Simulation summary

Within rev-vdW-DF2, a (10-10) slab of Ti₂CN (R-3m, rhombohedral) (3.5 Å film) is found to have an electronic density of states near the Fermi level (within about 0.2 eV) of 0.378 states/eV per atom.
Nb₂HfSrO₈ (Cm, monoclinic) was studied in PBEsol, where its effective mass of electrons equals 1.48 mₑ.
Within PBEsol, monoclinic GaInO₃ (C2/m, monoclinic) is found to have an atomic volume of 12.4 Å3/atom. Experimentally, GaInO3 (P63/mmc) has a volume of 11.42 Å³/atom (diffraction).
Within PBEsol, tetragonal cesium superoxide is found to have an electronic density of states near the Fermi level (within about 0.2 eV) of 2.098 states/eV per atom and a mean magnitude of the group velocity on the Fermi surface of 0.981 10⁵ m/s.
rock-salt cadmium oxide was studied in optB88-vdW, where its atomic volume equals 13.3 Å3/atom. In experiments on it, the volume is 12.94 Å³/atom (diffraction).
Neutral Hg_Zn (site 1 of 6) in ordered Hg₀.₂₅Zn₀.₇₅S (P3m1, trigonal) (48-atom cell) was studied in HSE06@PBE, where its calculated maximum bandgap in the neighbourhood of the Fermi energy equals 1.739 eV and its calculated energy of the lowest unoccupied state relative to the highest occupied state equals 1.739 eV.
A neutral Zn vacancy in MgZnO2 (P3m1) (36-atom cell) was studied in PBEsol, where its mean radial displacement of the defect's first coordination shell (positive outward) equals 0.283 Å and its maximum host-atom displacement equals 0.627 Å.
A (11-20) slab of CuAgBr₂ (P3m1, trigonal) (4.2 Å film) was studied in PBE, where its ionization energy equals 5.05 eV.
A two-dimensional crystal of InSbS₂Te was studied in PBE+D3 (remark: doubtful), where its ionization energy equals 6.13 eV.
A (10-10) slab of NbTa₂C₃ (P-3m1, trigonal) (5.4 Å film) was studied in PBEsol, where its surface energy γ equals 3.64 J/m2.
Within HSE06@PBE, LiZnSb (P63mc) is found to have a calculated minimum direct energy gap of 1.108 eV.
A neutral Ge-on-Si antisite (next to 4 Ge, 1 Mo, 1 Si and 4 W) in W2MoGe2Si4 (Fmm2) (27-atom cell) was studied in r2SCAN, where its electronic density of states near the Fermi level (within about 0.4 eV) equals 0.132 states/eV per atom.
Sr_Ba in cubic perovskite barium stannate (1 in 8) was studied in AM05 (remark: doubtful), where its energy of substitution equals 0.21 eV.
Within r2SCAN, RuZr₂Sr₃O₉ (P-3m1, trigonal) is found to have a net magnetic moment μ of 0.13 μB per atom.
indium monosulfide (InS) (P-6m2, hexagonal) was studied in PBE+D4, where its calculated E_g equals 0.77 eV. In experiments on InS (orthorhombic, Pnnm), the band gap is 2.11 eV (single crystal, 10 K, optical absorption).
Within HSE06@PBE, N_O (next to 3 Si) in ordered Sn₀.₂₅Si₀.₇₅O₂ (C2/m, monoclinic) (12.5% N) (remark: doubtful) is found to have a calculated maximum bandgap in the neighbourhood of the Fermi energy of 2.964 eV.